First-principles data

SnMgSe₂ in P6₃mc, uniaxial [11̄00] strain of +0.8% / DD-PBE0 / calculated smallest direct gap 2.129 eV
AlRhF6 in R-3 / DFT-PBEsol / calculated smallest direct gap 1.800 eV
KNbO3 in Amm2, +1.12% shear strain between [001] and [100] / GW (G0W0@r2SCAN) / calculated smallest direct gap 4.533 eV
monoclinic gallium oxide, -2.4% strain along [100], no Poisson relaxation / vdW-DF2 / calculated smallest direct gap 1.711 eV; vs measured: unstrained Ga2O3 (β, C2/m): smallest direct gap 4.9 eV (ARPES)
Cs₂SrF₄ in I4/mmm, P = 2 GPa / r2SCAN+D4 / calculated smallest direct gap 6.753 eV
MgBr₂ (magnesium bromide) in R3̄m, constrained to the MgCl₂ lattice / HSEsol / calculated smallest direct gap 5.965 eV; vs measured: unstrained MgBr2 (P-3m1): band gap 8.2 eV
ZnO (zinc oxide) in P6₃mc / r2SCAN0 / calculated smallest direct gap 3.475 eV; vs measured: ZnO (wurtzite, P63mc): band gap 3.2 eV
MgZn₃S₂Se₂ in R3m / evGW0@r2SCAN / calculated smallest direct gap 3.097 eV
Sr₃Sc₂Cu₂O₅S₂ in I4/mmm / DFT-PBEsol / calculated smallest direct gap 1.844 eV; vs measured: optical gap 3.1 eV (at an unstated temperature)
In3GaAlP5 in R3m, on the lattice of In3GaAlAs5 / vdW-DF3-opt2 (remark: doubtful: the gap is so narrow that the bands may be crossed or inverted) / calculated smallest direct gap 0.064 eV
BeZn₂Te₃ in Imm2 / DFT-PBEsol / calculated smallest direct gap 1.874 eV
CaSnF₆ in P312 / DFT-r2SCAN / calculated smallest direct gap 6.614 eV
InAl₃P₂Sb₂ in Cm, (001) in-plane biaxial strain of +2% / GW (G0W0@r2SCAN) / calculated smallest direct gap 1.849 eV
HgSc₄Sb₄S in R3m / DFT-HSE06 / calculated smallest direct gap 1.289 eV
CsGaPH in P3m1 / r2SCAN+D4 / calculated smallest direct gap 1.863 eV
ordered PbS₀.₅Se₀.₅ in C2/m, (001) in-plane biaxial strain of -2% / DFT-HSE06 / calculated smallest direct gap 0.716 eV; vs measured: unstrained PbS0.5Se0.5 (alloy, Fm-3m): band gap 0.33 eV (300 K)